DFT results

HSE06 predicts that rhombohedral CdLuAsS [#160] has a softest optical mode frequency at q = 0 (negative if unstable) of 34.32 cm⁻¹.
r2SCAN predicts that monoclinic GaAs [#12] has a volume of 23.1 Å³/atom. When GaAs (F-43m) is measured, the volume is 22.59 Å³/atom (diffraction).